Calculated properties

r²SCAN run on tetragonal Al3NP2 [P-4m2, #115], +1.5% uniaxial strain along [001] finished: mean lateral strain ε_lat = -0.479 %
r²SCAN run on tetragonal Ga6AlAs7 [I-4m2, #119] finished: ΔEf = -0.48 eV/atom
TASK run on cubic CdO2 [Pa-3, #205], on the lattice of ZnO2 finished: calculated energy gap = 3.05 eV
LDA run on W2IrCo [Pmmm] finished: V/N = 13.6 Å³ per atom
vdW-DF-cx run on tetragonal Au2Cu2Sn [I4mm, #107] (remark: doubtful: it relaxed to a cell whose proportions differ from the given one's by over 8%) finished: V/N = 16.5 Å³ per atom
HISS run on Ru2PdPtO8 [Immm] (remark: doubtful) finished: calculated energy gap = 0.47 eV
r²SCAN run on orthorhombic GeO2 [Ima2, #46] finished: V/N = 19.2 Å³ per atom [measured: GeO2 (P42/mnm): volume 9.26 Å³/atom (diffraction)]
AM05 run on orthorhombic ordered BeSe0.75S0.25 [Amm2, #38] (remark: doubtful: it includes the strain energy of another functional's geometry) finished: ΔEf = -0.75 eV/atom
SG4 run on Cs2K2GaI5 [C2] (remark: doubtful: it includes the strain energy of another functional's geometry) finished: ΔEf = -1.29 eV/atom
evGW@r2SCAN run on triclinic GaPOS3 [P1, #1], -1.2% uniaxial strain along [001] finished: calculated energy gap = 5.38 eV
HSE06 run on orthorhombic SrMnRhAs2 [F222, #22] (remark: doubtful: it relaxed to a cell whose proportions differ from the given one's by over 8%) finished: density of states within about 0.4 eV of the Fermi energy = 0.287 states/eV per atom, highest spin magnetic moment among all atomic sites = 4.111 Bohr magnetons
r²SCAN run on hexagonal Ti2Se [P6_3/mmc, #194], -3.6% biaxial strain in the (0001) plane finished: unit-cell edge length a = 3.165 Å, length of lattice vector c = 11.51 Å, mass per unit volume = 5.809 g/cm³, average nearest-neighbor distance ⟨dNN⟩ = 2.577 Å, d_min(Ti–first shell) = 2.577 Å, longest Ti bond length in the first coordination shell = 2.800 Å